Calculations on trigonal ZrSn2SSe5 [P3m1] with SCAN yield a calculated band gap of 0.85 eV.

In experiments on TiRh (phase not stated), the band gap is 0 eV (a metal, no gap). With HSEsol, we obtain for orthorhombic TiRh [Pmma] a calculated band gap of 0.00 eV.

With SCAN+rVV10, we obtain for triclinic PdS2Br6 [P-1] a calculated band gap of 1.39 eV.

Calculations on orthorhombic In6AsSb5 [Pmmm] with DFT-HSE06 yield a calculated band gap of 0.00 eV.

With LAK, we obtain for monoclinic BaPbAl4O8 [Pm] a calculated band gap of 4.69 eV.

Experimentally, SiO2 (P42/mnm) has an optical gap of 8.75 eV (single crystal, 290 K, optical absorption threshold). With HSE06@PBE, we obtain for stishovite (SiO2) [P42/mnm] a calculated band gap of 7.52 eV.

With HSE06@PBE, we obtain for monoclinic GeSi13 [Cm] (+1.6% strain applied along the [010] axis) a calculated band gap of 0.97 eV.

Calculations on tetragonal K2MgCl2I2 [I4/mmm] with MN12-SX yield a calculated band gap of 4.76 eV.

With DFT (LDA), we obtain for orthorhombic Ba2Ga2O5 [Imma] a calculated band gap of 1.02 eV.

Calculations on monoclinic Nb2TiO6 [C2/c] with DFT-PBEsol yield a calculated band gap of 0.00 eV.

With r2SCAN+rVV10, we obtain for rhombohedral ordered Cs0.5Rb0.5BrI2 [R-3m] a calculated band gap of 1.75 eV.

Calculations on monoclinic TaMo3Se6Te2 [Cm] (+1% strain applied along the [100] axis) with HSE06+D3(BJ) yield a calculated band gap of 0.00 eV.

Calculations on CaPtSb2 [P4/nmm] with DFT-HSE06 yield a calculated band gap of 0.00 eV.

With DFT-HSE06, we obtain for RbLiMoO4 [P63] a calculated band gap of 6.22 eV.

With DFT-PBEsol, we obtain for Zr5TaRu8Ga2 [P2/m] (+2.4% biaxial strain in the (100) plane, other dimensions held) a calculated band gap of 0.00 eV.

Calculations on Mg3HgZn2S6 [P1] (P1 order with 47% unlike pairs) with DFT-PBEsol yield a calculated band gap of 1.95 eV.